Calculated properties

FeTbSi (P4/nmm) / r²SCAN / formation energy -0.6 eV per atom
CdSbS₂Br (C2/m) / r2SCAN+rVV10 / volume 25 Å³ per atom [lab value: volume = 24.56 Å³/atom (293 K, diffraction)]